With DFT (PBE), we obtain for 4H-SiC (started as P63mc (form 1)) an average high-frequency dielectric constant of 7.085, a direction-averaged n(0) of 2.662 and a birefringence n<sub>∥</sub> − n<sub>⊥</sub> relative to the optic axis of 0.054. As measured, SiC (P63mc) has an electronic permittivity of 6.78 (4-layer polytype, along c, fit to measured refractive indices) and a refractive index of 2.712 (4H). As measured, SiC (4-layer polytype, P63mc) has a size of the birefringence of 0.0543 (doped, at 584 nm, interference fringes in a prism).
Calculations on GaS in #187 (+3% biaxial strain in the (0001) plane, other dimensions held) with PBE+D3(BJ) (remark: doubtful) yield an average high-frequency dielectric constant of 6.511 and a direction-averaged n(0) of 2.552. When unstrained GaS (P63/mmc) is measured, the refractive index is 2.715 (at 633 nm). When unstrained GaS (beta, hexagonal layered, P63/mmc) is measured, the electronic permittivity is 6.54 (single crystal, in the basal plane, 300 K, refractive index dispersion from transmission and reflection).
Calculations on BiLi<sub>6</sub>As in #123 with DFT (PBE) (remark: doubtful) yield an average high-frequency dielectric constant of 10.71 and a direction-averaged n(0) of 3.272.
With DFT (PBEsol), we obtain for BaSe3 in P-421m (+3% uniaxial strain along [100], other dimensions held) (remark: doubtful) an average high-frequency dielectric constant of 9.188 and a direction-averaged n(0) of 3.031.